First-principles data

Bi3Na (Pm-3m, cubic) by DFT-PBEsol (remark: without LO-TO splitting) => highest Γ-point phonon frequency 139 cm-1
Y2SSe2 (P-6m2, hexagonal), +2% (0001) biaxial strain by DFT-PBEsol (remark: without LO-TO splitting) => highest Γ-point phonon frequency 343 cm-1
ordered InGa0.5Al0.5O3 (R3, rhombohedral) by DFT-PBEsol (remark: without LO-TO splitting) => highest Γ-point phonon frequency 652 cm-1
3C-silicon carbide, +3% biaxial strain in (001), no Poisson relaxation by DFT-PBEsol (remark: without LO-TO splitting) => highest Γ-point phonon frequency 738 cm-1 [observed: unstrained SiC (3C (zinc blende), F-43m): highest zone-centre phonon = 797.5 cm⁻¹ (292 K, FTIR reflectance)]
PbPtS4 (P-3m1) by r²SCAN+rVV10 (remark: doubtful: it relaxed to a cell whose proportions differ from the given one's by over 8%; without LO-TO splitting) => highest Γ-point phonon frequency 324 cm-1
VTiSi2 (R-3m, rhombohedral) by PET-MAD-S 1.6 (machine-learned potential) (remark: without LO-TO splitting) => highest Γ-point phonon frequency 424 cm-1
AuCsSe (Cmcm, orthorhombic) by DFT-PBE (remark: without LO-TO splitting) => highest Γ-point phonon frequency 222 cm-1
Cu2O (Pn-3m), -1.2% biaxial strain in the (111) plane by DFT-PBE (remark: without LO-TO splitting) => highest Γ-point phonon frequency 617 cm-1 [observed: unstrained Cu2O (Pn-3m): highest zone-centre phonon = 79 meV (Γ4- (Γ15-) mode)]
ordered Na0.5Li0.5Sn2O3 (P-3m1, trigonal) by MACE-MPA-0 (machine-learned potential) (remark: without LO-TO splitting) => highest Γ-point phonon frequency 531 cm-1
rutile SnO2 (P42/mnm), -2% biaxial strain in the (001) plane by SevenNet-l3i5 (machine-learned potential) (remark: without LO-TO splitting) => highest Γ-point phonon frequency 757 cm-1 [observed: unstrained SnO2 (P42/mnm): highest zone-centre phonon = 781 cm⁻¹ (Raman)]
Ag5In3O4 (Pm, monoclinic) by SevenNet-l3i5 (machine-learned potential) (remark: without LO-TO splitting) => highest Γ-point phonon frequency 430 cm-1
TaW6Mo (R-3m) by EAM (force field) (remark: without LO-TO splitting) => highest Γ-point phonon frequency 229 cm-1
beta-brass (ZnCu) by DFT (LDA) (remark: without LO-TO splitting) => highest Γ-point phonon frequency 216 cm-1
ordered GaP0.8As0.2 (I-4, tetragonal) by GFN1-xTB (tight binding) (remark: without LO-TO splitting) => highest Γ-point phonon frequency 339 cm-1
Sc4YN5 (I4/m, tetragonal), +2% (110) biaxial strain by DFT-PBEsol (remark: without LO-TO splitting) => highest Γ-point phonon frequency 565 cm-1
RuBi2ScO6 (R3, rhombohedral) by PET-OMat-S (machine-learned potential) (remark: without LO-TO splitting) => highest Γ-point phonon frequency 612 cm-1
ZrSiS (P4/nmm), +0.8% uniaxial strain along [100] by PET-MAD-S 1.6 (machine-learned potential) (remark: without LO-TO splitting) => highest Γ-point phonon frequency 322 cm-1 [observed: unstrained ZrSiS (tetragonal PbFCl-type, P4/nmm): highest zone-centre phonon = 347 cm⁻¹ (single crystal, 300 K, Raman spectroscopy)]
ordered Sn0.25Si0.25Ge0.5 (P3m1, trigonal) by PET-OMat-S (machine-learned potential) (remark: without LO-TO splitting) => highest Γ-point phonon frequency 365 cm-1
thallium indium disulfide-II, +4.5% shear deformation between [0001] and [11-20] by DFT (LDA) (remark: without LO-TO splitting) => highest Γ-point phonon frequency 278 cm-1
BiRbTe2 (P63/mmc, hexagonal) by MACE-MPA-0 (machine-learned potential) (remark: without LO-TO splitting) => highest Γ-point phonon frequency 154 cm-1
TaNb2TiCo8 (P3m1) by SevenNet-0 (machine-learned potential) (remark: without LO-TO splitting) => highest Γ-point phonon frequency 321 cm-1
Y2O3 (R3m) by DFT-PBEsol (remark: without LO-TO splitting) => highest Γ-point phonon frequency 573 cm-1 [observed: Y2O3 (Ia-3): highest zone-centre phonon = 592 cm⁻¹ (powder, Raman)]
zinc(II) selenide (ZnSe) (P63mc, hexagonal), lattice fixed to that of ZnS by SevenNet-0 (machine-learned potential) (remark: without LO-TO splitting) => highest Γ-point phonon frequency 241 cm-1 [observed: unstrained ZnSe (zincblende, F-43m): highest zone-centre phonon = 207 cm⁻¹ (Raman scattering)]
B1 lithium chloride by DFT-r2SCAN (remark: without LO-TO splitting) => highest Γ-point phonon frequency 193 cm-1 [observed: LiCl (Fm-3m): highest zone-centre phonon = 201 cm⁻¹ (film, far-infrared transmission)]